Crystal & Space group & experiment & Functional & Result \\
\hline
MgIn2GeN4 & I-4 & - & r2SCAN & shear modulus 72 GPa; modulus of elasticity 187 GPa \\
kesterite-type Cu2ZnSiTe4 & - & - & the RPA on the bulk modulus (on r²SCAN's orbitals) & B_0 (RPA) 56.7 GPa \\
In2BiSe & I41/amd & - & r²SCAN+rVV10 & volumetric mass density 7.84 g/cm³; decomposition energy (negative if stable) 45 meV/atom; cohesive energy of the solid 2.92 eV atom⁻¹; DOS at E_F 0.28 per eV per atom \\
Fe2N & P-1 & Fe2N (P-31m): volume = 9.75 Å³/atom (diffraction) & r2SCAN & average volume per atom 10.2 Å³/atom \\